Q: What does optB88-vdW give for gamma-P3N5 (space group Imm2) (-2.4% uniaxial strain along [001])?
A: The ΔE vs. the undeformed cell is 3.205 meV/atom and the tension-positive uniaxial stress is -4.778 GPa.

Q: What does optB88-vdW give for GeScInSe₄ (space group I4̄m2) (under uniaxial strain of -2% in the [001] direction)?
A: The DOS within ~0.2 eV of EF is 0.204 states/eV per atom.

Q: What does PBEsol+D3(BJ) give for ordered In₀.₅Ga₀.₅Sb (space group P3m1)?
A: The mean atomic volume is 30 Å3/atom.

Measurements on CdO (cubic, Fm-3m) find a Debye temperature of 415 K.
Task: estimate the LDA result for wurtzite CdO.
Answer: C44 19.28 GPa, Poisson's ratio from the Hill-averaged bulk and shear moduli 0.434, vL (polycrystal) 4.299 km s⁻¹, shear sound speed (polycrystalline) 1.471 km s⁻¹ and Debye temperature from elastic wave velocities 199.0 K

Q: What does PBE+rVV10L give for CuV₂O₆ (space group P1̄)?
A: The calculated Eg is 0.6 eV.

Task: estimate the WC result for RuCo (space group P3m1).
Answer: magnetic moment per atom 0.6 μB/atom

Task: estimate the GGA-PBEsol result for Ag₃In₃SnSb (space group Pmm2).
Answer: formation energy per atom 0.1 eV per atom

Task: estimate the WC result for a sheet of CoO2.
Answer: DOS within ~0.2 eV of EF 0.667 states/eV per atom, spin polarization near the Fermi level -88.37 % and largest atomic spin magnetic moment 0.747 μB

Q: What does GGA-PBEsol give for Li₄SrSe₂I₂ (space group P4/mmm)?
A: The hole conductivity effective mass (directional harmonic mean) is 0.664 mₑ, the arithmetic mean of the Voigt and Reuss shear moduli is 10.58 GPa, the Young's modulus E in the Hill approximation is 27.75 GPa, the C11 is 42.86 GPa and the C12 is 19.97 GPa.

Task: estimate the r²SCAN result for ordered ZnTe₀.₇₅S₀.₂₅ (space group Cm).
Answer: formation energy per atom -0.6 eV per atom

Experiment gives CdAl2S4 (I-4) a volume of 22.82 Å³/atom (diffraction).
Task: estimate the revPBE result for spinel CdAl₂S₄.
Answer: mean atomic volume 20 Å3/atom

Task: estimate the HSE result for K2TaNbO6 (space group Fm-3m).
Answer: calculated Eg^dir 3.083 eV

Task: estimate the PET-MAD-S 1.6 (machine-learned potential) result for ordered HgS₀.₆Se₀.₄ (space group R3m).
Answer: arithmetic mean of the Voigt and Reuss shear moduli 12.67 GPa, Young's modulus E in the Hill approximation 35.07 GPa, C11 72.19 GPa, C12 40.71 GPa, C13 37.15 GPa and C33 77.47 GPa

Q: What does PET-OMat-S (machine-learned potential) give for Cd₄Hg₂SSe₅ (space group P3m1) (under uniaxial strain of -0.5% in the [0001] direction)?
A: The mean atomic volume is 30 Å3/atom.

Q: What does GGA-PBEsol give for NbNi₉Ga₂ (space group P4/mmm) (+2% biaxial strain in (001), no Poisson relaxation)?
A: The ΔE vs. the undeformed cell is 11.62 meV/atom and the half-trace of the in-plane stress tensor (compression negative) is 8.411 GPa.

When NaSbO3 (R-3) is measured, the band gap is 3.6 eV (ilmenite).
Task: estimate the PBE0@PBE result for ilmenite NaSbO₃.
Answer: calculated Eg^dir 5.123 eV

Task: estimate the MACE-MPA-0 (machine-learned potential) result for Ba₂NbSnO₆ (space group P4/mmm).
Answer: mean atomic volume 15 Å3/atom

Q: What does optB88-vdW give for TiMo₂ReTe₈ (space group P6̄m2) (under 3 GPa)?
A: The DOS within ~0.4 eV of EF is 0.448 states/eV per atom.

Task: estimate the GGA-PBEsol result for ZrGe₃O₈ (space group Cmmm).
Answer: static k value 34

Q: What does SevenNet-l3i5 (machine-learned potential) give for ordered SrHf₀.₅Zr₀.₅O₃ (space group Pmma)?
A: The mean atomic volume is 14 Å3/atom.

In experiments on unstrained C (Fd-3m), the volume is 5.67 Å³/atom (293 K, diffraction).
Q: What does r²SCAN give for C (space group Fd3̄m) (under uniaxial strain of +4.5% in the [001] direction)?
A: The mean atomic volume is 6 Å3/atom.

Q: What does PET-OMat-S (machine-learned potential) give for IrCo₃Si₄ (space group R3) (remark: without LO-TO splitting)?
A: The highest phonon wavenumber at q = 0 (without LO–TO splitting) is 430 cm^-1.

Task: estimate the GGA-PBE result for ordered Ga₀.₈Al₀.₂P (space group Cm).
Answer: a 12.91 Å, lattice parameter b 3.895 Å, unit-cell parameter c 9.536 Å, theoretical density 3.666 g/cm^3, mean nearest-neighbour distance 2.382 Å and β angle of the conventional unit cell 119.5 deg

Task: estimate the LDA result for MoPtS4 (space group P-6m2).
Answer: DOS within ~0.2 eV of EF 0.541 states/eV per atom

Task: estimate the GGA-PBE result for RuCoSi₄ (space group P4/mmm) (under 8 GPa).
Answer: a 3.678 Å, unit-cell parameter c 5.915 Å, theoretical density 5.651 g/cm^3, mean nearest-neighbour distance 2.304 Å, shortest Ru–neighbor distance in the first coordination shell 2.449 Å and distance from Ru to its farthest first-shell neighbor 2.449 Å

Task: estimate the LDA result for In₂B₂N₃P (space group Pmm2).
Answer: formation energy per atom 0.4 eV per atom

Task: estimate the HSE06@PBE result for ordered Cd₀.₇₅Zn₀.₂₅Te (space group P4̄3m).
Answer: calculated Eg^dir 1.576 eV

Q: What does GGA-PBE give for Ni8CO (space group P4/mmm) (spins ferromagnetic)?
A: The DOS within ~0.2 eV of EF is 1.318 states/eV per atom, the spin polarization near the Fermi level is -47.79 % and the largest atomic spin magnetic moment is 0.668 μB.

Q: What does HSE03 give for AlB₃N₄ (space group Imm2)?
A: The calculated Eg is 3.7 eV.

Task: estimate the HSE result for GeSiN₂O (space group Cm) (biaxial ε∥ = +3%, (001) plane).
Answer: calculated Eg 4.5 eV

Task: estimate the r²SCAN result for KNbS₃ (space group R3m).
Answer: conduction-band effective mass 0.44 mₑ

Q: What does GGA-PBE give for MgZnSi2O6 (space group R3)?
A: The conduction-band effective mass is 0.37 mₑ.